C4H6ClLiO6 (P-1): theory against experiment

Volume: measured: 10.29 Å³/atom (110 K, diffraction) | calculated: r2SCAN+rVV10 9.82 Å³/atom